compound  symmetry  theory  volume per atom [Å^3/atom]  measured
Ca3SrZn8  No. 156  r²SCAN  20.1  -
HfRh3Zr2  No. 71  r²SCAN  17.9  -
As2Sr2Zn  No. 72  r2SCAN+rVV10  26.6  -
CsF6RbTe  No. 143  r²SCAN  18.8  -
H7LiMg2Os  No. 194  r²SCAN  9.3  -
AlNi15Sn4  No. 123  r²SCAN  12.2  -
GaSc2  No. 194  r²SCAN  20.3  -
OZn  No. 61  r²SCAN  12.4  OZn (P63mc): volume 11.90 Å³/atom (293 K, diffraction)
BaNiS3U  No. 63  r²SCAN  22.8  -
RuSiV2  No. 40  r²SCAN  12.7  -
FH3Sr2  No. 26  r²SCAN  14.5  -
BaCo2GeAs  I4mm  r²SCAN  19.9  -
CaZnMnF6  P-31c  r2SCAN+U  13.0  -
Cs2KZrF6  R-3  r²SCAN  20.3  -
IrSi3Y3  No. 12  r²SCAN  20.2  -
HfLa3S8Tl3  No. 166  r2SCAN+rVV10  29.2  -